First-principles data

1. Lu<sub>3</sub>ScS<sub>8</sub> (P1): DFT (PBEsol) incompressibility 81 GPa
2. BaY<sub>2</sub>Se<sub>3</sub> (P-3m1), using the BaLa<sub>2</sub>Se<sub>3</sub> cell parameters: DFT (PBEsol) theoretical E<sub>g</sub> 0.0 eV
3. Fe2CoPt3 (P2/m): PET-OMat-S (machine-learned potential) lowest q = 0 optical phonon frequency ν<sub>opt</sub> (minus sign if imaginary) 68.48 cm⁻¹
4. La<sub>2</sub>SrSnO<sub>6</sub> (R-3): DFT (PBEsol) elastic stiffness coefficient c<sub>13</sub> 39.33 GPa, elastic stiffness coefficient c<sub>33</sub> 137.9 GPa, elastic stiffness coefficient c<sub>44</sub> 38.19 GPa, Poisson's ratio (Hill) 0.284, polycrystalline P-wave velocity 5.058 km s⁻¹, v<sub>t</sub> (polycrystal) 2.777 km s⁻¹
5. RbNaCdSnS<sub>4</sub> (I-4): revPBE0+SOC volume per atom 29 Å³/atom
6. MgCd<sub>3</sub>Pd<sub>6</sub>Si<sub>2</sub> (R3m): r²SCAN+rVV10 (remark: doubtful: it includes the strain energy of another functional's geometry) formation energy -0.5 eV/atom
7. InGaB<sub>2</sub>N<sub>4</sub> (I-42m), ε<sub>biax</sub> = +1.6% in the (110) plane: HSE06 hybrid DFT theoretical E<sub>g</sub> 3.0 eV
8. cuprite (Cu<sub>2</sub>O): LAK volume per atom 14 Å³/atom [experiment: volume = 12.96 Å³/atom (diffraction)]
9. chalcopyrite-type CuPN<sub>2</sub>, uniaxial strain ∥ [001]: +2.4%, transverse dimensions constant: DSH theoretical E<sub>g</sub> 4.2 eV
10. TiWSi<sub>2</sub> (Pmn2<sub>1</sub>): TM volume per atom 14 Å³/atom
11. YSH (P6<sub>3</sub>/mmc): r2SCAN meta-GGA formation energy -1.8 eV/atom
12. ZrSi<sub>2</sub> (Cmcm), -3% axial strain in the [100] direction: WC electronic DOS in a window of about ±0.2 eV centered on the Fermi energy 0.237 states/eV per atom
13. MgSc<sub>2</sub>GeO<sub>6</sub> (P-3m1), ε<sub>biax</sub> = -0.8% in the (0001) plane: GAM (remark: without LO-TO splitting) ω<sub>max</sub>(Γ) 761 cm⁻¹
14. PtPb<sub>2</sub> (Fm-3m): DFT-LDA volume per atom 25 Å³/atom
15. NaZnAsO<sub>4</sub> (I-4): r²SCAN-L formation energy -1.6 eV/atom
16. pyrochlore Lu<sub>2</sub>Ti<sub>2</sub>O<sub>7</sub>, ε<sub>biax</sub> = +0.5% in the (001) plane: r2SCAN meta-GGA (remark: without LO-TO splitting) ω<sub>max</sub>(Γ) 799 cm⁻¹
17. Sr<sub>4</sub>Sb<sub>2</sub>O (I4mm): TM (remark: doubtful) CBM effective mass 0.22 m0
18. Cd<sub>3</sub>Zn<sub>2</sub>Se<sub>2</sub>Te<sub>3</sub> (R3m), ε<sub>biax</sub> = -1.5% in the (0001) plane: r²SCAN+D3(BJ) theoretical E<sub>g</sub> 0.8 eV
19. Ca<sub>5</sub>VO<sub>6</sub> (C2/m), -1% axial strain in the [010] direction: r2SCAN meta-GGA (remark: not the ground state) largest local magnetic moment (spin contribution) 2.407 μ_B, strain energy per atom 0.829 meV/atom, uniaxial normal stress (compression negative) -2.047 GPa
20. Ga<sub>2</sub>Se<sub>2</sub>S (Cm): HSE06+D3(BJ) CBM effective mass 0.20 m0
21. LaSc<sub>3</sub>O<sub>6</sub> (R3): r²SCAN+D3(BJ)-ATM ε<sub>s</sub> 22
22. CuAl2-type In<sub>2</sub>Cu: DFT-LDA electronic DOS in a window of about ±0.2 eV centered on the Fermi energy 0.371 states/eV per atom
23. N<sub>3</sub>Cl (Cmc2<sub>1</sub>), external pressure of 2 GPa: GW (G0W0@PBE) theoretical smallest valence-to-conduction band gap at the same k-point 5.321 eV
24. Sr<sub>2</sub>CuO<sub>3</sub> (Immm), +1% axial strain in the [001] direction: r²SCAN+rVV10 volume per atom 14 Å³/atom [experiment: unstrained Sr2CuO3 (Immm): volume = 14.54 Å³/atom (diffraction)]
25. MgLaNi<sub>2</sub>P<sub>2</sub> (P-3m1), ε<sub>biax</sub> = -1% in the (11-20) plane: DFT (PBEsol) (remark: without LO-TO splitting) ω<sub>max</sub>(Γ) 341 cm⁻¹
26. YAlSi<sub>2</sub> (P-3m1): r2SCAN meta-GGA phonon contribution to the basal-plane electrical resistivity at 300 K 18.80 micro-ohm cm, c-axis electron-phonon resistivity at 300 K 94.52 micro-ohm cm, electron-phonon coupling strength λ 0.385, electron mean free path (EMFP) at 300 K 9.273 nm
27. SiTe<sub>2</sub> (C2/c): HSE06+D3 theoretical E<sub>g</sub> 1.4 eV
28. K<sub>2</sub>CdSiSe<sub>4</sub> (I-42m): HSE06 hybrid DFT volume per atom 28 Å³/atom
29. Au<sub>2</sub>AgZn (P4/mmm), external pressure of 4 GPa: PET-OMAD-S (machine-learned potential) lowest q = 0 optical phonon frequency ν<sub>opt</sub> (minus sign if imaginary) 66.70 cm⁻¹
30. Mg6Cu2Pd (P-3m1): DFT-LDA electronic DOS in a window of about ±0.2 eV centered on the Fermi energy 0.310 states/eV per atom
31. ScAu<sub>2</sub>Si<sub>2</sub> (I4/mmm): r2SCAN meta-GGA D<sub>calc</sub> 9.363 g/cm^3, mean nearest-neighbor separation 2.533 Å, lattice parameter a 4.154 Å, c lattice constant 10.18 Å, mean distance between the gold site and the 4 closest atoms 2.518 Å
32. chalcopyrite LiGaSe<sub>2</sub>: TASK hole conductivity effective mass (directional harmonic mean) 0.579 m0